Within PBEsol, Cl3InMn (R3m, rhombohedral) (remark: not the ground state) is found to have an elastic modulus C44 of 15.82 GPa, a largest local magnetic moment (spin contribution) of 4.330 Bohr magnetons, a Hill-averaged Poisson ratio of 0.306, a longitudinal wave speed cL in a polycrystal of 3.822 km s⁻¹, an aggregate shear-wave velocity VS of 2.019 km s⁻¹ and a Debye temperature from elastic wave velocities of 231.3 K.
Within MACE-MPA-0+D3(BJ) (machine-learned potential), dirhodium trioxide (R-3c, rhombohedral) (under biaxial strain of +1.5% in the (10-10) plane, other dimensions fixed) is found to have a strain energy of 7.092 meV atom⁻¹ and an average in-plane stress (tensile positive) of 6.788 GPa.
BInN2 (Pmn2_1, orthorhombic) was studied in LDA, where its formation energy from the elements equals -0.36 eV per atom.
In experiments on CaTiO3 (orthorhombic perovskite, Pnma), the smallest direct gap is 3.5 eV (Gamma-Gamma, approximate). calcium titanium trioxide (R3m, rhombohedral) was studied in PBEsol, where its theoretical minimum direct band gap equals 2.945 eV.
When YTaO4 (C2/c) at ambient pressure is measured, the band gap is 5.0 eV (transmittance). yttrium orthotantalate (P-4m2, tetragonal) (P = 6 GPa) was studied in GW (G0W0 from PBE), where its theoretical minimum direct band gap equals 4.082 eV.
fluorite-type cobalt disilicide was studied in RPBE, where its DOS within ~0.2 eV of EF equals 0.361 states/eV per atom and its mean Fermi speed equals 7.190 10⁵ m/s.
MoNb2Se8W (Pmm2, orthorhombic) ((010) biaxial strain, ε = +0.5%) was studied in GFN1-xTB (tight binding), where its DOS within ~0.4 eV of EF equals 0.608 states/eV per atom, its strain energy equals 0.448 meV atom⁻¹ and its average in-plane stress (tensile positive) equals 0.605 GPa.
GeSiTi2 (P-6m2, hexagonal) was studied in PBEsol, where its mean Fermi speed equals 3.059 10⁵ m/s.
Within r²SCAN, C4Hf3Nb3 (P3m1, trigonal) (P = 16 GPa) is found to have a DOS within ~0.2 eV of EF of 0.505 states/eV per atom.
Within r²SCAN, Pb10S9Se (C2/m, monoclinic) is found to have a distance from sulfur to the closest atom in its first coordination shell of 2.954 Å and a maximum first-shell S–neighbour separation r_max of 3.023 Å.
Within r2SCAN+rVV10, dilithium peroxide (P4_2/mmc, tetragonal) is found to have a DOS within ~0.2 eV of EF of 0.363 states/eV per atom and a mean Fermi speed of 4.189 10⁵ m/s.
Within HSE03, HfZn (Pm-3m, cubic) is found to have a theoretical E_gap of 0.00 eV.
Within PET-OMAD-S+D3(BJ) (machine-learned potential), SSeZr (P3m1, trigonal) (-1.2% uniaxial strain parallel to [11-20]) is found to have a V/N of 21.4 Å³ per atom.
AgNi2Sn (Fm-3m, cubic) was studied in PET-OMat-S (machine-learned potential), where its V/N equals 14.7 Å³ per atom.
AsIn3PSb (Imm2, orthorhombic) was studied in LDA, where its formation energy from the elements equals -0.13 eV per atom.
Within LDA, AlGaP2 (R3m, rhombohedral) ((0001) biaxial strain, ε = +2.4%) is found to have a strain energy of 13.75 meV atom⁻¹ and an average in-plane stress (tensile positive) of 4.457 GPa.
SnSi2C3 (I-4m2) was studied in PBEsol (remark: without LO-TO splitting), where its maximum zone-center phonon frequency (no LO-TO splitting) equals 793 cm-1.
1T-rhodium ditelluride ((0001) biaxial strain, ε = +1.2%) was studied in PBE+rVV10L, where its DOS within ~0.2 eV of EF equals 0.565 states/eV per atom, its mean Fermi speed equals 6.155 10⁵ m/s, its strain energy equals 2.603 meV atom⁻¹ and its average in-plane stress (tensile positive) equals 1.429 GPa.
Within PBE, AsGa2N (P-4m2, tetragonal) is found to have a K0 of 93 GPa.
La3Mn3Sb4 (Fdd2, orthorhombic) was studied in PBE, where its largest local magnetic moment (spin contribution) equals 3.340 Bohr magnetons.
Al7GaN4P4 (Pm, monoclinic) was studied in PBEsol, where its distance from phosphorus to the closest atom in its first coordination shell equals 2.229 Å and its maximum first-shell P–neighbour separation r_max equals 2.452 Å.
Within PBEsol, FePb2S6Sr (I-42m, tetragonal) (remark: doubtful) is found to have a formation energy from the elements of -0.25 eV per atom.
Within AM05, Mg3O4Zn (Cmmm, orthorhombic) is found to have a V/N of 9.6 Å³ per atom.
Measurements on unstrained BN (P63/mmc) find a volume of 9.04 Å³/atom (diffraction). Within GFN1-xTB (tight binding), hexagonal boron nitride (+1% uniaxial strain parallel to [1-100]) is found to have a V/N of 9.3 Å³ per atom.